When a 2D sheet of molybdenum zirconium sulfide MoZrS₄ is calculated with revPBE (remark: doubtful: it includes the strain energy of another functional's geometry), the formation energy is -0.9 eV/atom.

When the beryllium gold oxide BeAu₄O₆ (R3̄m) is calculated with DFT (PBE), the density is 8.848 g/cm³, the mean distance to the nearest neighbour is 1.987 Å, the lattice constant a is 6.821 Å and the mean distance from the Au site to its first shell of neighbours is 2.216 Å.

When TaNbMo2Al12 (Pmmm) (-3% biaxial strain in the (001) plane) is calculated with DFT (PBEsol), the volume is 15 Å³/atom.

We ran DFT (PBE) on B₆N₅Sb (R32) and found that its calculated band gap is 0.8 eV.

When SiGe (C2/c) (pressure: 2 GPa) is calculated with MACE-MPA-0 (machine-learned potential), the volume is 21 Å³/atom.

We ran GFN1-xTB (tight binding) on B1 silicon carbide (uniaxial [111] strain of +3.6%, laterally clamped) and found that its lowest optical phonon at the zone centre (negative if imaginary) is 192.8 cm⁻¹.

We ran DFT (PBEsol) on NaBiS₂ (sodium bismuth sulfide) (R3̄m) (pressure: 3 GPa) and found that its volume is 22 Å³/atom.

When Ti3Mo3C4Si2 (P-3m1) is calculated with r2SCAN+rVV10, the density of states within about 0.4 eV of the Fermi level is 0.504 states/eV per atom.

When YScTe2 (R-3m) is calculated with SevenNet-0 (machine-learned potential), the lowest optical phonon at the zone centre (negative if imaginary) is 92.92 cm⁻¹.

We ran r2SCAN+D3(BJ) on the yttrium scandium gallium nitride YScGaN₃ (P3m1) and found that its elastic Debye temperature is 569.6 K.

We ran DFT-LDA on H4NF (P63mc) (-0.5% biaxial strain in the (0001) plane) and found that its strain normal to the (0001) plane is 0.667 %.

We ran HSE06@PBE on SrAl2ZrO6 (R32) (at 4 GPa) and found that its calculated smallest direct gap is 5.608 eV.

When Ge₃C (P6̄m2) is calculated with PET-OMat-S (machine-learned potential), the formation energy is 0.6 eV/atom.

We ran DFT (PBE) on Fe₃Si (triiron silicide) (Fm3̄m) and found that its net magnetic moment is 1.3 μB/atom. Experimentally, it has a saturation moment per atom of 1.27 μB (D0_3, 6.5 K, bulk, prepared at 800 C).

We ran PW91 on intermetallic PtAu (Pm3̄m) and found that its density of states within about 0.2 eV of the Fermi level is 0.687 states/eV per atom and its mean Fermi velocity is 4.976 10⁵ m/s.

We ran DFT (PBEsol) on FeB-type manganese monoboride (Pnma) and found that its volume is 8 Å³/atom. When it is measured, the volume is 8.58 Å³/atom (diffraction).

We ran PET-OMAD-S (machine-learned potential) on InGaPSb (Pmm2) and found that its elastic Debye temperature is 244.8 K.

When Li₂TaPO₆ (R3̄) is calculated with DFT (PBE), the bulk modulus is 183 GPa.

We ran DFT (PBEsol) on FeCoB2 (I-4m2) (+2% uniaxial strain along [100]) and found that its net magnetic moment is 0.4 μB/atom.

When intermetallic Fe₉PtPd₂ (P4/mmm) (under biaxial strain of +0.5% in the (001) plane) is calculated with EAM (force field), the volume is 12 Å³/atom.

We ran PET-OMat-S (machine-learned potential) on GePbCSn (Pmm2) and found that its bulk modulus is 51 GPa.

When Mo5Ge3 (P63/mcm) is calculated with r2SCAN meta-GGA, the formation energy is 0.0 eV/atom.

When TaVCN (P3m1) (under biaxial strain of +4.5% in the (101̄0) plane) is calculated with PET-OMat-S (machine-learned potential), the energy relative to the unstrained cell is 81.62 meV/atom and the mean in-plane stress, positive in tension is 26.83 GPa.

When the magnesium cadmium copper oxide MgCdCu₂O₄ (Pm) (shear strain of +2.4% between the [010] and [100] directions) is calculated with DFT (PBEsol), the mean distance to the nearest neighbour is 1.968 Å, the shortest distance from Mg to its first shell of neighbours is 1.973 Å and the longest distance from Mg to its first shell of neighbours is 1.995 Å.